DFT results

Q: What does DFT-r2SCAN give for zinc-blende AlSb?
A: The enthalpy of formation is -0.27 eV per atom.
Experiment gives AlSb (F-43m) a formation enthalpy of -50.4 kJ/mol (298 K).

Q: What does G0W0 from r²SCAN, before the exciton give for In2Mg5Li2O9 in No. 12?
A: The one-shot GW bandgap before subtracting the exciton binding energy is 5.64 eV.

Q: What does DFT-r2SCAN give for TlB2C6 in No. 191?
A: The enthalpy of formation is 0.14 eV per atom.

Q: What does r²SCAN+rVV10 give for monoclinic FeAsO4 in No. 14?
A: The cell volume per atom is 12.3 Å^3/atom.
As measured, it has a volume of 12.36 Å³/atom (diffraction).